Crystal & Symmetry & experiment & Method & Result \\
\hline
Ba & Im-3m, No. 229 & C44 = 9.5 GPa (single crystal) & revTPSS & elastic stiffness coefficient c33 11.9 GPa; elastic stiffness coefficient c44 10.6 GPa; elastic stiffness coefficient c66 10.6 GPa \\
CsTbCdSe₃ & Cmcm, No. 63 & a = 4.261, b = 15.832, c = 11.11 Å (153 K, diffraction, on the paper's own axes) & PBE0 & a-axis lattice constant 4.294 Å; cell length b 16.195 Å; unit-cell parameter c 11.186 Å \\
BaSrTi₂O₆ & Fm-3m, No. 225 & - & r²SCAN & ΔEf -3.4 eV atom⁻¹ \\
Magnéli phase V5O9 & P-1 & volume = 10.09 Å³/atom (diffraction) & r²SCAN0 & volume 10 Å³/atom \\
Ni₂P & P-62m, No. 189 & volume = 11.17 Å³/atom (diffraction) & r²SCANh & volume 11 Å³/atom \\
CsCl-type ScAg & - & formation enthalpy = -52.5 kJ/mol & GGA-PBE & ΔEf -0.3 eV atom⁻¹ \\
BeTe & F-43m & bulk modulus = 66.8 GPa (zinc blende (B3), powder, 300 K) & MS2 & B0 62 GPa \\
matlockite-type SrClF & P4/nmm, No. 129 & C11 = 93.8 GPa (ultrasonic and Brillouin scattering), C12 = 29.6 GPa (ultrasonic and Brillouin scattering) & rev-vdW-DF2 & G (polycrystalline average) 27.2 GPa; orientation-averaged Young's modulus 69.7 GPa; effective isotropic Poisson ratio 0.283; elastic stiffness coefficient c11 92.0 GPa; elastic stiffness coefficient c12 29.1 GPa; elastic stiffness coefficient c13 40.8 GPa \\